First-principles data

Within HSE06, MgI2 in Pnnm is found to have a calculated Eg^dir of 3.58 eV. monoclinic GeAs in C2/m was studied in HSE06, where its calculated Eg^dir equals 0.95 eV. Experiment gives it a band gap of 0.8 eV (monoclinic layered, single crystal, 77 K, scanning tunnelling spectroscopy). InOCl in R3̄m was studied in HSEsol, where its calculated Eg^dir equals 4.06 eV, its density ρ equals 5.15 g/cc and its energy above the lowest-energy combination of other phases equals 56 meV atom⁻¹. When InOCl (Pmmn) is measured, the density is 4.64 g/cm³. Within r2SCAN+rVV10, Na₄O(OH)₂ in I4/mmm is found to have a calculated Eg^dir of 2.51 eV.